When HfGeSi₂N₄O₂ in P1, triclinic is calculated with MACE-MPA-0 (machine-learned potential), the Hill-averaged shear modulus GH is 37.12 GPa, the VRH Young's modulus is 97.33 GPa, the frequency of the highest optical mode at Γ in the computed cell is 912.4 1/cm, the ΔE_mix vs. Cm GeSiN₂O and Cm HfSiN₂O is 40.59 meV atom⁻¹, the Voigt-Reuss-Hill Poisson ratio ν_VRH is 0.311 and the longitudinal acoustic velocity (polycrystalline average) is 5.328 km s⁻¹. We ran MACE-MPA-0 (machine-learned potential) on CuBiO3 in R-3c and found that its Hill-averaged shear modulus GH is 33.60 GPa, its VRH Young's modulus is 88.21 GPa, its C11 is 147.8 GPa, its C12 is 87.91 GPa, its C13 is 54.53 GPa and its C33 is 78.05 GPa. When ordered Zn₀.₂₅Cd₀.₇₅O in P-43m, cubic is calculated with DFT-PBE, the Hill-averaged shear modulus GH is 21.86 GPa, the VRH Young's modulus is 61.13 GPa, the ΔE_mix vs. F-43m CdO and F-43m ZnO is 13.21 meV atom⁻¹, the Voigt-Reuss-Hill Poisson ratio ν_VRH is 0.399, the longitudinal acoustic velocity (polycrystalline average) is 4.585 km s⁻¹ and the shear sound speed (polycrystalline) is 1.883 km s⁻¹. We ran DFT-PBEsol on B₆P₅N in Cm, monoclinic and found that its Hill-averaged shear modulus GH is 176.8 GPa, its VRH Young's modulus is 403.5 GPa, its Voigt-Reuss-Hill Poisson ratio ν_VRH is 0.141 and its empirically estimated Vickers hardness is 26.69 GPa. When TiAg₂K₂Te₄ in P4₂/mcm, tetragonal is calculated with PET-OMat-S+D3(BJ) (machine-learned potential), the Hill-averaged shear modulus GH is 9.73 GPa, the VRH Young's modulus is 25.84 GPa, the C11 is 45.29 GPa, the C12 is 15.10 GPa, the C13 is 16.17 GPa and the C33 is 39.05 GPa. We ran PET-OMat-S (machine-learned potential) on Co₄MgCaS₈ in F-43m, cubic and found that its Hill-averaged shear modulus GH is 30.35 GPa, its VRH Young's modulus is 81.71 GPa, its frequency of the highest optical mode at Γ in the computed cell is 432.3 1/cm, its ΔE_mix vs. Fd-3m MgCo₂S₄ and Fd-3m CaCo₂S₄ is 6.188 meV atom⁻¹, its Voigt-Reuss-Hill Poisson ratio ν_VRH is 0.346 and its longitudinal acoustic velocity (polycrystalline average) is 5.872 km s⁻¹. When BiSbTe₃ in R3m, rhombohedral is calculated with DFT (LDA), the Hill-averaged shear modulus GH is 25.45 GPa, the VRH Young's modulus is 63.39 GPa, the C11 is 83.19 GPa, the C12 is 21.42 GPa, the C13 is 29.33 GPa and the C33 is 52.53 GPa. When AlInO₃ in R3c, rhombohedral is calculated with DFT-PBE, the Hill-averaged shear modulus GH is 94.38 GPa, the VRH Young's modulus is 238.4 GPa, the C11 is 351.5 GPa, the C12 is 142.9 GPa, the C13 is 81.37 GPa and the C33 is 239.5 GPa. When InGaAl2O6 in R3 is calculated with MACE-MPA-0 (machine-learned potential), the Hill-averaged shear modulus GH is 98.38 GPa, the VRH Young's modulus is 252.1 GPa, the frequency of the highest optical mode at Γ in the computed cell is 671.5 1/cm, the ΔE_mix vs. R3c GaAlO₃ and R3c InAlO₃ is 15.21 meV atom⁻¹, the Voigt-Reuss-Hill Poisson ratio ν_VRH is 0.281 and the longitudinal acoustic velocity (polycrystalline average) is 7.617 km s⁻¹. When Ge₃HfSi₂N₈ in C2, monoclinic is calculated with PET-MAD-S 1.6+D3(BJ) (machine-learned potential), the Hill-averaged shear modulus GH is 92.93 GPa, the VRH Young's modulus is 237.7 GPa, the frequency of the highest optical mode at Γ in the computed cell is 943.8 1/cm, the Voigt-Reuss-Hill Poisson ratio ν_VRH is 0.279, the longitudinal acoustic velocity (polycrystalline average) is 7.071 km s⁻¹ and the shear sound speed (polycrystalline) is 3.915 km s⁻¹. We ran PET-OMat-S (machine-learned potential) on silicon and found that its Hill-averaged shear modulus GH is 59.64 GPa, its VRH Young's modulus is 145.4 GPa, its C11 is 146.7 GPa, its C12 is 56.27 GPa, its C44 is 71.78 GPa and its Voigt-Reuss-Hill Poisson ratio ν_VRH is 0.219. As measured, it has a shear modulus of 66.5 GPa, a Young's modulus of 160 GPa (298 K), a C11 of 165.7 GPa (single crystal, 293 K, ultrasonic), a C12 of 64 GPa (cubic, single crystal, 298 K), a C44 of 79.62 GPa (cubic, single crystal, 298 K) and a Poisson's ratio of 0.28 (cubic). When GaIn₅PSbAs₄ in Cm, monoclinic is calculated with SevenNet-l3i5 (machine-learned potential), the Hill-averaged shear modulus GH is 21.82 GPa, the VRH Young's modulus is 56.73 GPa, the frequency of the highest optical mode at Γ in the computed cell is 305.9 1/cm and the ΔE_mix vs. Cm In₅GaPSb₅ and Cm In₅GaPAs₅ is 9.638 meV atom⁻¹. We ran PET-OMat-S (machine-learned potential) on AlCuNi in Imm2, orthorhombic and found that its Hill-averaged shear modulus GH is 43.66 GPa, its VRH Young's modulus is 119.3 GPa, its Voigt-Reuss-Hill Poisson ratio ν_VRH is 0.366, its longitudinal acoustic velocity (polycrystalline average) is 5.493 km s⁻¹, its shear sound speed (polycrystalline) is 2.526 km s⁻¹ and its elastic Debye temperature θD is 369.4 K. When BaSrZr2O6 in Fm-3m is calculated with rigid-ion Morse (force field), the Hill-averaged shear modulus GH is 102.8 GPa, the VRH Young's modulus is 259.2 GPa, the frequency of the highest optical mode at Γ in the computed cell is 954.4 1/cm, the Voigt-Reuss-Hill Poisson ratio ν_VRH is 0.261, the longitudinal acoustic velocity (polycrystalline average) is 7.448 km s⁻¹ and the shear sound speed (polycrystalline) is 4.234 km s⁻¹. When ordered Sr₀.₅Ca₀.₅SnO₃ in Fm-3m, cubic is calculated with rigid-ion Morse (force field), the Hill-averaged shear modulus GH is 93.62 GPa, the VRH Young's modulus is 234.3 GPa, the frequency of the highest optical mode at Γ in the computed cell is 911.1 1/cm, the Voigt-Reuss-Hill Poisson ratio ν_VRH is 0.251, the longitudinal acoustic velocity (polycrystalline average) is 6.973 km s⁻¹ and the shear sound speed (polycrystalline) is 4.019 km s⁻¹. We ran PBEsol+U on cubic strontium titanate in Pm-3m, cubic and found that its Hill-averaged shear modulus GH is 117.5 GPa, its VRH Young's modulus is 288.2 GPa, its C11 is 339.3 GPa, its C12 is 94.03 GPa and its C44 is 114.1 GPa. Measurements on it find a shear modulus of 117 GPa (perovskite, isotropic aggregate), a Young's modulus of 267 GPa, a C11 of 317.6 GPa (cubic perovskite, single crystal, 295 K), a C12 of 102.5 GPa (cubic perovskite, single crystal, 295 K) and a C44 of 127 GPa (cubic). When SnTiCa₂O₆ in P4/mmm, tetragonal is calculated with rigid-ion Morse (force field), the Hill-averaged shear modulus GH is 98.54 GPa, the VRH Young's modulus is 247.2 GPa, the C11 is 302.4 GPa, the C12 is 104.3 GPa, the C13 is 99.02 GPa and the C33 is 300.7 GPa. We ran GFN1-xTB (tight binding) on ordered GaAs₀.₂₅P₀.₇₅ in P-43m, cubic and found that its Hill-averaged shear modulus GH is 34.62 GPa, its VRH Young's modulus is 88.45 GPa, its ΔE_mix vs. F-43m GaP and F-43m GaAs is -15.86 meV atom⁻¹, its Voigt-Reuss-Hill Poisson ratio ν_VRH is 0.278, its empirically estimated Vickers hardness is 5.227 GPa and its longitudinal acoustic velocity (polycrystalline average) is 5.260 km s⁻¹. We ran DFT-PBE on HgNa₂SI in P4/mmm, tetragonal and found that its Hill-averaged shear modulus GH is 8.35 GPa, its VRH Young's modulus is 22.10 GPa and its frequency of the highest optical mode at Γ in the computed cell is 265.8 1/cm. When Cd2HgSeTe2 in P3m1 is calculated with DFT (LDA) (remark: doubtful), the Hill-averaged shear modulus GH is 13.94 GPa, the VRH Young's modulus is 38.14 GPa, the C11 is 70.31 GPa, the C12 is 40.81 GPa, the C13 is 33.64 GPa and the C33 is 76.75 GPa. When Si₇C in P-43m, cubic is calculated with Tersoff (force field), the Hill-averaged shear modulus GH is 70.69 GPa, the VRH Young's modulus is 177.8 GPa, the ΔE_mix vs. Fd-3m C and Fd-3m Si is -33.45 meV atom⁻¹, the Voigt-Reuss-Hill Poisson ratio ν_VRH is 0.257, the empirically estimated Vickers hardness is 10.68 GPa and the longitudinal acoustic velocity (polycrystalline average) is 9.191 km s⁻¹. We ran DFT (LDA) on CdCs₂SeSO₆ in R3m, rhombohedral and found that its Hill-averaged shear modulus GH is 21.96 GPa, its VRH Young's modulus is 57.56 GPa, its frequency of the highest optical mode at Γ in the computed cell is 922.2 1/cm, its Voigt-Reuss-Hill Poisson ratio ν_VRH is 0.310, its longitudinal acoustic velocity (polycrystalline average) is 3.949 km s⁻¹ and its shear sound speed (polycrystalline) is 2.071 km s⁻¹. We ran PET-OMat-S (machine-learned potential) on Ni₂Pt₃PdCo₂ in Amm2, orthorhombic and found that its Hill-averaged shear modulus GH is 89.69 GPa, its VRH Young's modulus is 230.2 GPa, its frequency of the highest optical mode at Γ in the computed cell is 236.6 1/cm, its ΔE_mix vs. Cmmm CoPt₂Ni and Cmmm CoPd₂Ni is -6.173 meV atom⁻¹, its Voigt-Reuss-Hill Poisson ratio ν_VRH is 0.283 and its longitudinal acoustic velocity (polycrystalline average) is 4.534 km s⁻¹. We ran MACE-MPA-0 (machine-learned potential) on SnHfSe₃S in P1, triclinic (remark: doubtful: it relaxed to a cell whose proportions differ from the given one's by over 8%) and found that its Hill-averaged shear modulus GH is 17.26 GPa, its VRH Young's modulus is 45.11 GPa, its frequency of the highest optical mode at Γ in the computed cell is 280.7 1/cm, its ΔE_mix vs. Pc HfSnS₄ and Pc HfSnSe₄ is -6.040 meV atom⁻¹, its Voigt-Reuss-Hill Poisson ratio ν_VRH is 0.307 and its longitudinal acoustic velocity (polycrystalline average) is 3.061 km s⁻¹.